First-principles data

| compound | space group | system | method | remark | result | lab value |
|---|---|---|---|---|---|---|
| HfTaFe4 | P63mc | +1.5% biaxial strain in the (0001) plane | PET-OMat-S (machine-learned potential) | - | strain energy 3.894 meV/atom; ⟨σ_∥⟩ (tension positive) 3.196 GPa | - |
| W2Mo2S7Se | Pm | ε_[010] = -3%, uniaxial | PBE+D3(BJ) | doubtful | electron effective mass 0.55 m_0 | - |
| CuBiS2 | I-42d | - | r2SCAN0 | - | theoretical direct gap E_g,dir 2.051 eV | CuBiS2 (Pnma): band gap = 1.65 eV |
| antiperovskite Fe3NiN | - | - | PBEsol | - | cell volume per atom 10 Å3/atom | - |
| HfTe2 | - | sheet | LDA | - | D(E) averaged from about 0.2 eV below to about 0.2 eV above E_F 0.255 states/eV per atom | - |
| HfSnO4 | P-4m2 | at 15 GPa | MACE-MPA-0 (machine-learned potential) | - | cell volume per atom 11 Å3/atom | - |
| NiAuSn8 | C222 | +1% biaxial strain in the (001) plane | PBEsol | - | cell volume per atom 24 Å3/atom | - |
| WMoS2Te2 | P-6m2 | at 4 GPa | LDA | without LO-TO splitting | highest Γ-point phonon frequency 414 cm⁻¹ | - |
| ordered Ge1.5Sn1.5N4 | R3 | - | vdW-DF2 | doubtful: it includes the strain energy of another functional's geometry | ΔE_f 0.4 eV per atom | - |
| Mo3SnS8 | P-6m2 | ε_biax = +0.5% in the (0001) plane | rev-vdW-DF2 | - | D(E) averaged from about 0.4 eV below to about 0.4 eV above E_F 0.086 states/eV per atom; strain energy 0.549 meV/atom; ⟨σ_∥⟩ (tension positive) 1.178 GPa | - |
| ordered Si0.5Ge0.5O2 | P2_1 | ε_biax = -3% in the (001) plane | PW91 | doubtful | hole effective mass (harmonic mean over directions) 3.247 m_0 | - |
| Pb2PTaO6 | Amm2 | - | PBEsol | - | ΔE_f -1.9 eV per atom | - |
| TiW | Cmmm | ε_[001] = +3.6%, uniaxial | LDA | - | cell volume per atom 15 Å3/atom | - |
| Y2RhZn | P4/mmm | ε_biax = -3% in the (001) plane | PBE | doubtful | Fermi-surface average of v_F 3.464 10⁵ m/s; strain energy 13.24 meV/atom | - |
| HfZr2TiO8 | Cmm2 | ε_biax = +1.6% in the (001) plane | PBE | - | cell volume per atom 13 Å3/atom | - |
| Sn2AuIn | Fm-3m | - | PBE | doubtful | D(E) averaged from about 0.2 eV below to about 0.2 eV above E_F 0.424 states/eV per atom; Fermi-surface average of v_F 7.476 10⁵ m/s | - |
| Rb2AuInI6 | Fm-3m | - | LDA | - | cell volume per atom 38 Å3/atom | - |
| 4H-germanium | - | ε_biax = +1.5% in the (0001) plane | GFN1-xTB (tight binding) | - | cell volume per atom 25 Å3/atom | unstrained Ge (Fd-3m): volume = 22.63 Å³/atom (diffraction) |
| lutetium oxide fluoride | R-3m | - | PBEsol | - | ρ_calc 9.231 g/cm^3; average nearest-neighbor distance 2.234 Å; lattice parameter a 3.677 Å; lattice parameter c 19.35 Å; mean distance between the oxygen site and the 4 closest atoms 2.315 Å | a = 3.718, c = 18.52 Å (rhombohedral, hexagonal axes) |
| zinc telluride | - | - | LDA | - | electron effective mass 0.08 m_0 | electron mass = 0.12 m_e (cubic (Td), single crystal) |
| Fe4Co3Ni | P4/mmm | - | SCAN | - | theoretical bandgap 0.0 eV | - |
| sodium yttrium sulfide | R-3m | - | PBEsol | - | arithmetic mean of the Voigt and Reuss shear moduli 31.82 GPa; VRH-averaged elastic modulus E 78.39 GPa; single-crystal elastic constant C11 111.3 GPa; single-crystal elastic constant C12 29.10 GPa; single-crystal elastic constant C13 25.27 GPa | - |
| CsCaMnF6 | Imma | - | PBE+U | - | cell volume per atom 19 Å3/atom | - |
| HfGeO4 | P21212 | - | MACE-MPA-0+D3(BJ) (machine-learned potential) | - | cell volume per atom 11 Å3/atom | HfGeO4 (I41/a): volume = 10.34 Å³/atom (diffraction) |
| orthorhombic calcium dibromide | - | - | MACE-MPA-0 (machine-learned potential) | doubtful | minimum optical phonon frequency ω_min at the Γ point (imaginary modes negative) 15.58 cm⁻¹ | - |
| Zr5CN4 | C2/m | -0.8% biaxial strain in the (100) plane | r2SCAN | - | D(E) averaged from about 0.2 eV below to about 0.2 eV above E_F 0.290 states/eV per atom; strain energy 2.687 meV/atom; ⟨σ_∥⟩ (tension positive) -4.196 GPa | - |
| PbTiO2Se | P4/mmm | in the PbTiO2S lattice | PBE | doubtful | single-crystal elastic constant C44 26.92 GPa; Hill-averaged Poisson ratio 0.308; longitudinal wave velocity of the polycrystalline aggregate 5.388 km/s; speed of sound (shear waves, polycrystal) 2.840 km/s; Debye characteristic temperature from elastic data 377.3 K | - |
| gamma-MoC | P-6m2 | - | r2SCAN | - | D(E) averaged from about 0.2 eV below to about 0.2 eV above E_F 0.193 states/eV per atom; Fermi-surface average of v_F 5.902 10⁵ m/s | - |
| NbW3 | Cmmm | - | PBEsol | - | cell volume per atom 16 Å3/atom | - |
| ordered W0.5Mo0.5O3 | P4/mmm | under 5 GPa pressure | PBEsol | - | theoretical bandgap 0.0 eV | - |
| Mg2CdZnS4 | P4mm | under 4.5 GPa pressure | PBEsol | - | volumetric strain -4.682 % | - |
| ScCu2GaO4 | P2/m | on the lattice of ScCu2InO4 | PBE | without LO-TO splitting | highest Γ-point phonon frequency 590 cm⁻¹ | - |